According to PET-OMAD-S (machine-learned potential), CsCl-type RuZr has a cell volume per atom of 17 Å^3/atom. Experimentally, it has a volume of 17.16 Å³/atom (diffraction).
According to LDA, rhombohedral LiAsF6 (#148) (+1.6% (0001) biaxial strain) (remark: doubtful: the pseudopotential, basis or grid may have caused an error) has a cell volume per atom of 11 Å^3/atom.
According to MS2, cubic TaMo (#221) has a cell volume per atom of 16 Å^3/atom.
At the LDA level, CaC2-III (C2/m) shows a cell volume per atom of 15 Å^3/atom. Experiment gives CaC2 (P-1) a volume of 16.32 Å³/atom (diffraction).
At the MACE-MPA-0 (machine-learned potential) level, TaNbN2 (P3m1) shows a cell volume per atom of 13 Å^3/atom.
At the LDA level, tetragonal ScInAl2N4 (#82) (-1% (001) biaxial strain) shows a cell volume per atom of 12 Å^3/atom.
According to PBEsol, rhombohedral Ti2Nb3N5 (#166) (external pressure of 20 GPa) has a cell volume per atom of 9 Å^3/atom.
At the PBE level, monoclinic Bi4P3Cl3 (#8) shows a cell volume per atom of 29 Å^3/atom.
At the rigid-ion Morse (force field) level, cubic Sr2ZrTiO6 (#225) (+1% axial strain in the [111] direction) shows a cell volume per atom of 13 Å^3/atom.
According to r2SCAN, orthorhombic Au2Cu2In3Sn (#25) (+2% (010) biaxial strain) has a cell volume per atom of 20 Å^3/atom.
According to PBEsol, trigonal TiMoN2 (#156) has a cell volume per atom of 12 Å^3/atom.
According to PBE, ScInN2 (R-3m) has a cell volume per atom of 12 Å^3/atom.
According to Stillinger-Weber (force field), wurtzite HgTe (+1.5% (11-20) biaxial strain) has a cell volume per atom of 34 Å^3/atom. When unstrained HgTe (F-43m) is measured, the volume is 33.50 Å³/atom (diffraction).
At the PBE level, rhombohedral MgCdS2 (#166) (-0.75% (0001) biaxial strain) shows a cell volume per atom of 19 Å^3/atom.
At the SevenNet-0 (machine-learned potential) level, FeNiO2 (P3m1) (-2.4% biaxial strain in the (0001) plane) shows a cell volume per atom of 10 Å^3/atom.
At the PET-MAD-S 1.6 (machine-learned potential) level, tetragonal Li4NbO4 (#87) shows a cell volume per atom of 11 Å^3/atom.
At the Tersoff (force field) level, orthorhombic SiO2 (#46) (+0.75% axial strain in the [100] direction) shows a cell volume per atom of 19 Å^3/atom. In the lab, unstrained SiO2 (P3221) shows a volume of 12.54 Å³/atom (diffraction).
According to PBE, In3GaSb4 (Pmm2) has a cell volume per atom of 35 Å^3/atom.
At the PBEsol level, monoclinic Hf3NbN4 (#12) (-2.4% (010) biaxial strain) shows a cell volume per atom of 11 Å^3/atom.
At the CHGNet 0.3.0+D3(BJ) (machine-learned potential) level, ice VIII (H2O) (-1% (001) biaxial strain) shows a cell volume per atom of 6 Å^3/atom. Measurements on unstrained H2O (I41/amd) find a volume of 6.20 Å³/atom (diffraction).
At the rigid-ion Morse (force field) level, orthorhombic MgZnO2 (#74) shows a cell volume per atom of 9 Å^3/atom.
At the revPBE level, hexagonal PtNiSi (#194) shows a cell volume per atom of 13 Å^3/atom.
According to PBE, AlInGa2O6 (P-3m1) (-0.75% biaxial strain in the (10-10) plane) has a cell volume per atom of 11 Å^3/atom.
At the GFN1-xTB (tight binding) level, orthorhombic WMo3S8 (#25) (+1% (010) biaxial strain) (remark: doubtful: it relaxed to a cell whose proportions differ from the given one's by over 8%) shows a cell volume per atom of 18 Å^3/atom.